Computed values

Within PBEsol, AuCu2GaLu4 [R-3m, rhombohedral] (constrained to the Sc4AuCu2Ga lattice) is found to have a C33 of 238.0 GPa, a C44 of 43.12 GPa, a Poisson's ratio (Voigt–Reuss–Hill average) of 0.349, a longitudinal acoustic velocity (polycrystalline average) of 4.012 km s⁻¹, a polycrystalline shear wave velocity of 1.932 km s⁻¹ and a Debye temperature Θ_D from the average sound velocity of 248.5 K. Within PBEsol, ScRuAl5 [P4/mmm] is found to have a C33 of 184.4 GPa, a C44 of 80.92 GPa, a Poisson's ratio (Voigt–Reuss–Hill average) of 0.238, a longitudinal acoustic velocity (polycrystalline average) of 7.052 km s⁻¹, a polycrystalline shear wave velocity of 4.134 km s⁻¹ and a Debye temperature Θ_D from the average sound velocity of 532.9 K. Within r2SCAN, Bi2S3 [R-3c, rhombohedral] is found to have a C33 of 65.97 GPa, a C44 of 19.48 GPa, a Poisson's ratio (Voigt–Reuss–Hill average) of 0.412, a longitudinal acoustic velocity (polycrystalline average) of 3.201 km s⁻¹, a polycrystalline shear wave velocity of 1.241 km s⁻¹ and a Debye temperature Θ_D from the average sound velocity of 138.2 K. Measurements on Bi2S3 (Pnma) find a longitudinal speed of sound of 2.864 km/s and a transverse speed of sound of 1.6 km/s. Ru2RhAl4 [R-3m] was studied in PBEsol, where its C33 equals 289.1 GPa, its C44 equals 46.58 GPa, its Poisson's ratio (Voigt–Reuss–Hill average) equals 0.328, its longitudinal acoustic velocity (polycrystalline average) equals 6.234 km s⁻¹, its polycrystalline shear wave velocity equals 3.157 km s⁻¹ and its Debye temperature Θ_D from the average sound velocity equals 431.4 K. CMoNbSn [P-3m1, trigonal] was studied in PBEsol, where its C33 equals 299.1 GPa, its C44 equals 87.61 GPa, its Poisson's ratio (Voigt–Reuss–Hill average) equals 0.315, its longitudinal acoustic velocity (polycrystalline average) equals 5.765 km s⁻¹, its polycrystalline shear wave velocity equals 2.996 km s⁻¹ and its Debye temperature Θ_D from the average sound velocity equals 404.9 K. Within PBEsol, NbTi2Si2C5 [P3m1] is found to have a C33 of 303.1 GPa, a C44 of 41.11 GPa, a Poisson's ratio (Voigt–Reuss–Hill average) of 0.338, a longitudinal acoustic velocity (polycrystalline average) of 8.168 km s⁻¹, a polycrystalline shear wave velocity of 4.039 km s⁻¹ and a Debye temperature Θ_D from the average sound velocity of 588.7 K. Ag2HfRh4Si [P4/mmm, tetragonal] (constrained to the HfRh4Zn2Si lattice) was studied in HSE06, where its C33 equals 322.4 GPa, its C44 equals 106.1 GPa, its Poisson's ratio (Voigt–Reuss–Hill average) equals 0.387, its longitudinal acoustic velocity (polycrystalline average) equals 5.489 km s⁻¹, its polycrystalline shear wave velocity equals 2.355 km s⁻¹ and its Debye temperature Θ_D from the average sound velocity equals 329.6 K. Within rVV10, HfS2Se2Ta [P-3m1, trigonal] is found to have a C33 of 48.89 GPa, a C44 of 12.45 GPa and a Poisson's ratio (Voigt–Reuss–Hill average) of 0.234.